Sb2SSeI2 in Pmn21; PET-MAD-S 1.6+D3(BJ) (machine-learned potential); V/N 31 Å^3/atom
Ta2MoWN4 in P-6m2, 1 + 1 superlattice; PBEsol; V/N 10 Å^3/atom
bcc iron; EAM (force field); V/N 12 Å^3/atom; vs experiment: volume = 11.64 Å³/atom (10 K, diffraction)
K2TaNbO6 in R-3m, 2 + 2 superlattice; MACE-MPA-0 (machine-learned potential); V/N 13 Å^3/atom
fcc Ir in Fm-3m; PBE; V/N 15 Å^3/atom; vs experiment: volume = 14.15 Å³/atom (diffraction)
Co2Sb2PS in Pm; PET-OMat-S (machine-learned potential); V/N 17 Å^3/atom
cubic strontium titanate in Pm-3m; PBEsol; V/N 12 Å^3/atom; vs experiment: volume = 11.91 Å³/atom (diffraction)
GaBiSb2Se6 in P1, 2 + 2 superlattice; MACE-MPA-0 (machine-learned potential); V/N 32 Å^3/atom